Calculated properties

| Compound | Symmetry | Case | Functional | Calculated band gap E$_{g}$ [eV] | measured |
|---|---|---|---|---|---|
| Al$_{2}$PAs (11$\bar{2}$0) surface | P3m1 | film 9.8 angstroms in thickness | LDA | 1.6 | - |
| Cu$_{2}$WS$_{2}$Se$_{2}$ | Cmm2 | free-standing 2D crystal, 1-layer-thick film | HSE06 | 2.2 | - |
| In2NP | P3m1 | - | LAK | 0.0 | - |
| HfZrO$_{4}$ | P2$_{1}$/m | - | HSE06@PBE | 6.2 | - |
| ZrTiO$_{4}$ | P2$_{1}$ | - | HSE06 | 4.1 | ZrTiO4 (alloy, Pbcn): band gap 3.65 eV (diffuse reflectance at room temperature) |
| In$_{5}$P$_{3}$Bi$_{2}$ (100) surface | I$\bar{4}$m2 | film 6.6 angstroms in thickness | revPBE | 0.0 | - |
| Mg$_{2}$ZnCl$_{6}$ | C2/m | - | PBE+D3(BJ) | 4.6 | - |
| ZrGeSb (100) surface | P4/nmm | film 7.6 angstroms in thickness | PBEsol | 0.0 | - |